Calculated properties

Q: What does DFT-r2SCAN give for Zr2Rh3In (P-3m1)?
A: The number of electrons in occupied 5p states per In atom is 2.3 and the normalized first moment of the occupied In 5p projected density of states about E_F is -3.53 eV.

Task: estimate the DFT-r2SCAN result for rhombohedral La3Ni8In (R3m).
Answer: principal EFG component V_zz at the In site -0.22 ×10²¹ V/m², quadrupole asymmetry parameter for indium 0.00, modulus of the indium nuclear quadrupole coupling e²Qq/h 4.11 MHz and highest nuclear quadrupole resonance frequency of indium 0.686 MHz

Task: estimate the DFT-r2SCAN result for tetragonal GeO2 (I4/m).
Answer: average Ge Bader charge 2.55 e and average O Bader charge -1.28 e

Q: What does DFT-HSE06 give for rhombohedral CuScS2 (R3m)?
A: The calculated electronic band gap is 1.62 eV.
In experiments on CuScS2 (P3m1), the band gap is 2.05 eV (powder, diffuse reflection spectroscopy).

Q: What does r²SCAN+rVV10 give for monoclinic W2NCl9 (P2_1/c)?
A: The avg. Bader vol. (W) is 10.9 Å³, the avg. Bader vol. (N) is 14.3 Å³ and the avg. Bader vol. (Cl) is 28.8 Å³.

Q: What does DFT-r2SCAN give for AgPd(SO4)2 (P-1)?
A: The number of electrons in occupied 2p states per O atom is 4.8 and the VBM-referenced center of mass of the occupied O 2p partial DOS is -3.97 eV.

Q: What does DFT-HSE06 give for trigonal KCoTc2O8 (P-3)?
A: The maximum absolute local magnetic moment on Co (atomic-sphere integration) is 2.56 μ_B and the maximum absolute local magnetic moment on Tc (atomic-sphere integration) is 0.20 μ_B.

Q: What does r²SCAN+U+rVV10 give for triclinic Ni(O2)Cl (P-1)?
A: The cell volume per atom is 14.2 A^3/atom.

Q: What does DFT-r2SCAN give for tetragonal YTaCo2 (P4/mmm)?
A: The Im ε_inter at ħω = 0.5 eV is 45, the Im ε_inter at ħω = 0.75 eV is 25, the Im ε_inter at ħω = 1 eV is 16, the Im ε_inter at ħω = 1.25 eV is 14, the Im ε_inter at ħω = 1.5 eV is 16 and the Im ε_inter at ħω = 2 eV is 22.

Task: estimate the DFT-r2SCAN result for CaAsF5 (P21/c).
Answer: number of electrons in occupied 4s states per As atom 1.6, VBM-referenced center of mass of the occupied As 4s partial DOS -6.29 eV, number of electrons in occupied 4p states per As atom 1.3, VBM-referenced center of mass of the occupied As 4p partial DOS -4.22 eV, number of electrons in occupied 2p states per F atom 5.6 and VBM-referenced center of mass of the occupied F 2p partial DOS -2.75 eV

Task: estimate the DFT-r2SCAN result for LaMgCu (C2/m).
Answer: perceptual lightness L* 82, CIELAB red-green coordinate a* -4, b* 5 and CIE 1976 a,b chroma 7

Q: What does DFT-r2SCAN give for Y4Au3Sn (Pmm2)?
A: The Im ε_inter at ħω = 3 eV is 6.5 and the Im ε_inter at ħω = 5 eV is 8.1.

Task: estimate the DFT-r2SCAN result for tetragonal SrNiAlSi2 (I-4m2).
Answer: 11 component of the elastic stiffness tensor in Voigt notation 169 GPa, 12 component of the elastic stiffness tensor in Voigt notation 52.2 GPa, 13 component of the elastic stiffness tensor in Voigt notation 53.7 GPa, 33 component of the elastic stiffness tensor in Voigt notation 177 GPa, 44 component of the elastic stiffness tensor in Voigt notation 74.7 GPa and 66 component of the elastic stiffness tensor in Voigt notation 53.4 GPa

Q: What does DFT-r2SCAN give for orthorhombic SrAu2Sb (Cmcm)?
A: The avg. Im ε_inter for λ from 800 to 2500 nm is 16.

Q: What does r²SCAN+rVV10 give for triclinic AgSe6I2 (P-1)?
A: The Ag 4d partial density of states at the Fermi level per eV per Ag atom is 0.73, the Se 4p partial density of states at the Fermi level per eV per Se atom is 0.38 and the I 5p partial density of states at the Fermi level per eV per I atom is 0.79.

Task: estimate the DFT-r2SCAN result for VRhIr4 (Cmmm).
Answer: cell volume per atom 13.9 A^3/atom